HSE06 gives K6LaSb3 [C2/m] a theoretical minimum direct band gap of 1.51 eV.
HSE06 gives Sr2Cu3O4Cl2 [I4/mmm] a theoretical minimum direct band gap of 3.60 eV.
r²SCAN+U predicts that ZnNi2O4 [P4122] has a theoretical minimum direct band gap of 0.42 eV.
r²SCAN+D4 predicts that alpha-MoCl3 [C2/m] has a theoretical minimum direct band gap of 2.19 eV.
HSE06 predicts that GeP2S [Pmn21] has a theoretical minimum direct band gap of 1.36 eV.
HSE06+D3 predicts that Sr2ICl3 [P3m1] has a theoretical minimum direct band gap of 5.60 eV, a theoretical density of 3.59 g/cc and a formation energy ΔEcp relative to the most competing phases of 63 meV/atom.
HSE06 gives Cu2MgO2 [P41212] a theoretical minimum direct band gap of 2.25 eV, a theoretical density of 4.97 g/cc and a formation energy ΔEcp relative to the most competing phases of 68 meV/atom.
HSE06 gives Zn2Fe3MoO8 [Cm] a theoretical minimum direct band gap of 1.44 eV and a theoretical density of 5.67 g/cc.
HSE06 gives TlSrTaO4 [P4/nmm] a theoretical minimum direct band gap of 3.71 eV, a theoretical density of 7.97 g/cc and a formation energy ΔEcp relative to the most competing phases of 56 meV/atom.
r2SCAN gives KYb(CO3)2 [C2/c] a theoretical minimum direct band gap of 0.65 eV.
HSE06 predicts that O2-type LiCoO2 has a theoretical minimum direct band gap of 4.31 eV.
HSE06 gives monoclinic NO2 [P21/c] a theoretical minimum direct band gap of 4.34 eV.
HSE06 predicts that K6MgSi8 [R-3] has a theoretical minimum direct band gap of 2.25 eV.
r²SCANh gives RbLiLu2O4 [Amm2] a theoretical minimum direct band gap of 4.84 eV, a theoretical density of 7.27 g/cc and a formation energy ΔEcp relative to the most competing phases of 102 meV/atom.
r²SCAN+U predicts that V2(PO4)3 [C2] has a theoretical minimum direct band gap of 0.52 eV.
HSE06 predicts that Si2N3H [Cmc21] has a theoretical minimum direct band gap of 6.77 eV.
HSE06 gives Pb2CdO2Br2 [C2/m] a theoretical minimum direct band gap of 3.31 eV.
HSE06 gives CdI2-type MgBr2 a theoretical minimum direct band gap of 5.60 eV. Measurements on it find a band gap of 8.2 eV.
HSE06 predicts that Rb2Ag2SiTe4 [P2/c] has a theoretical minimum direct band gap of 2.09 eV.
r²SCAN+rVV10 gives Mg5CdAs2P2 [P3m1] a theoretical minimum direct band gap of 1.51 eV.
HSE06 predicts that Cu2ScAlS4 [I-4] has a theoretical minimum direct band gap of 2.83 eV.
HSE06 gives CdF2 [R-3m] a theoretical minimum direct band gap of 5.14 eV. As measured, CdF2 (Fm-3m) has a smallest direct gap of 8.4 eV.
HSE06 gives NaLiAuBi [Pmmn] a theoretical minimum direct band gap of 0.41 eV.
HSE06 gives Pb2LuTaO6 [I4] a theoretical minimum direct band gap of 3.53 eV.
HSE06 gives CsRbPtAs2 [Cmcm] a theoretical minimum direct band gap of 1.69 eV.
HSE06 gives SrHfF6 [Cmme] a theoretical minimum direct band gap of 9.65 eV, a theoretical density of 5.71 g/cc and a formation energy ΔEcp relative to the most competing phases of 14 meV/atom.
HSE06 predicts that NdSeS [Immm] (remark: 4f levels left out) has a theoretical minimum direct band gap of 1.91 eV.
r2SCAN predicts that NaCrTi2O6 [C2/m] has a theoretical minimum direct band gap of 2.23 eV.
HSE06 gives ZnHfN2 [R-3m] a theoretical minimum direct band gap of 3.82 eV, a theoretical density of 10.12 g/cc and a formation energy ΔEcp relative to the most competing phases of 96 meV/atom.
HSEsol gives stannite Cu2ZnGeSe4 a theoretical minimum direct band gap of 0.90 eV, a theoretical density of 5.66 g/cc and a formation energy ΔEcp relative to the most competing phases of 6 meV/atom. In the lab, it shows a density of 5.549 g/cm³ (stannite, 300 K, X-ray). In the lab, Cu2ZnGeSe4 (I-4) shows a band gap of 1.38 eV (powder, diffuse reflectance).
r²SCANh gives LiBaIn3N4 [Cm] a theoretical minimum direct band gap of 1.45 eV and a theoretical density of 6.52 g/cc.
HSE06 predicts that MgBe2Se3 [Cmc21] has a theoretical minimum direct band gap of 4.14 eV.